Computed values

* WMoGeSi3 (Amm2), -0.75% uniaxial strain along [001]: PBE mean atomic volume 14.0 Å^3/atom
* wurtzite lithium chloride, +3% shear strain between [0001] and [11-20]: PBEsol elastic strain energy 0.466 meV per atom, shearing stress 0.245 GPa
* trirutile-type lithium hexafluorotitanate, -1.5% uniaxial strain along [100], other dimensions held: B3LYP computed VBM–CBM gap 6.82 eV
* boron nitride (F-43m, no. 216): MS2 mean atomic volume 5.8 Å^3/atom; vs observed: volume = 5.91 Å³/atom (diffraction)
* GeSiS2Se2 (P1), P1 order with 58% unlike pairs: mBJ conduction-band effective mass 0.95 m_0
* LaLuSc2O6 (I-42m, no. 121): SevenNet-l3i5 (machine-learned potential) formation energy from the elements -3.40 eV atom⁻¹
* HfNbO4 (P21, no. 4): PBEsol average of the 7 shortest interatomic distances from the Nb site 2.102 Å
* PdRu3Ge2Si2 (Pm, no. 6): r2SCAN near-Fermi-level density of states (DOS, window half-width ≈ 0.2 eV) 0.402 states/eV per atom
* SrTiO3 (R3m): HSEsol computed VBM–CBM gap 3.53 eV; vs observed: SrTiO3 (Pm-3m): band gap = 3.2 eV (298 K)
* In2GaAlO6 (Cm, no. 8): PBEsol (remark: doubtful) hole effective mass (harmonic mean over directions) 0.776 m_0
* rutile-type cobalt(II) fluoride, +1.6% biaxial strain in the (001) plane: PBEsol strain along the (001) plane normal -1.481 %
* 2H-SiGe: PBE (remark: without LO-TO splitting) highest-frequency Γ mode without LO–TO splitting 398 cm-1; vs observed: Si0.5Ge0.5 (diamond-type random alloy, Fd-3m): highest zone-centre phonon = 490 cm⁻¹ (film, 300 K, Raman scattering)
* Cs3ZnBr5 (I4/mcm, no. 140): HSE06 computed Eg (direct) 5.003 eV
* WV3Si2Ge2 (Pm, no. 6), +1.5% shear strain between [010] and [100]: rSCAN computed VBM–CBM gap 0.00 eV
* beta-strontium cyanamide: MACE-MPA-0 (machine-learned potential) mean atomic volume 17.7 Å^3/atom; vs observed: volume = 17.12 Å³/atom (293 K, diffraction)
* Pt3In3Sn2 (Pmm2), +0.5% biaxial strain in the (100) plane: PBE (remark: doubtful: the k-mesh, or the interpolation on it, may be too coarse) elastic strain energy 0.131 meV per atom, ⟨σ∥⟩ (tension positive) 0.509 GPa
* CuAu-ordered InGaP2 (P-4m2): PBE+D3 computed Eg (direct) 0.747 eV; vs observed: Ga0.5In0.5P (alloy, F-43m): band gap = 1.9 eV (298 K, direct, random alloy (disordered Ga/In))
* InAlPAs (R3m, no. 160), +2% biaxial strain in the (10-10) plane: PBEsol mean atomic volume 24.7 Å^3/atom
* MgAl2SnO6 (R32, no. 155): MACE-MPA-0+D3(BJ) (machine-learned potential) mean atomic volume 9.6 Å^3/atom
* Ge2SiN4 (Cc, no. 9), -3% uniaxial strain along [010]: HSE06 computed Eg (direct) 4.362 eV
* Pb5SnS4Se2 (P1), +1% biaxial strain in the (001) plane, other dimensions held: AM05 (remark: doubtful: the k-mesh, or the interpolation on it, may be too coarse) computed VBM–CBM gap 0.17 eV
* Li2TaNbO6 (R3, no. 146), -2.4% uniaxial strain along [11-20]: PET-OMat-S+D3(BJ) (machine-learned potential) elastic strain energy 3.610 meV per atom, longitudinal stress in uniaxial tension (+) or compression (−) -4.488 GPa
* Ti2NBr (P-6m2, no. 187), +1% biaxial strain in the (0001) plane: PBE computed VBM–CBM gap 0.00 eV
* WTi3Si4 (Pmm2, no. 25), +1% biaxial strain in the (010) plane, other dimensions held: PBEsol near-Fermi-level density of states (DOS, window half-width ≈ 0.2 eV) 0.508 states/eV per atom, elastic strain energy 2.979 meV per atom, ⟨σ∥⟩ (tension positive) 3.166 GPa
* Pd2MnPt3Ni2 (Cmmm, no. 65): PET-OMat-S (machine-learned potential) mean atomic volume 14.2 Å^3/atom
* Ag3In4Sb (Pm, no. 6), +1.5% shear strain between [100] and [010]: PBE near-Fermi-level density of states (DOS, window half-width ≈ 0.2 eV) 0.362 states/eV per atom
* wurtzite aluminum antimonide (P63mc, no. 186), -1.5% uniaxial strain along [0001]: r2SCAN (remark: without LO-TO splitting) highest-frequency Γ mode without LO–TO splitting 330 cm-1; vs observed: unstrained AlSb (F-43m): highest zone-centre phonon = 319 cm⁻¹ (infrared reststrahlen reflectivity)
* LiMn2Te4 (Fd-3m, no. 227): rSCAN near-Fermi-level density of states (DOS, window half-width ≈ 0.4 eV) 0.371 states/eV per atom, spin polarisation in the vicinity of the Fermi level 89.66 %, maximum spin magnetic moment on a single atom 3.743 μB
* MoVSe4, atomically thin sheet, on the lattice of MoVS4: r2SCAN near-Fermi-level density of states (DOS, window half-width ≈ 0.2 eV) 0.525 states/eV per atom
* LiMgC12 (P6/mmm): PBE mean atomic volume 8.8 Å^3/atom
* MgZn3S4 (P3m1, no. 156): HSEsol computed Eg (direct) 3.479 eV; vs observed: Zn0.75Mg0.25S (alloy, P63mc): band gap = 3.95 eV (film, 300 K, optical transmission)
* GeSc2Se2Te2 (Imm2, no. 44): LDA computed VBM–CBM gap 0.00 eV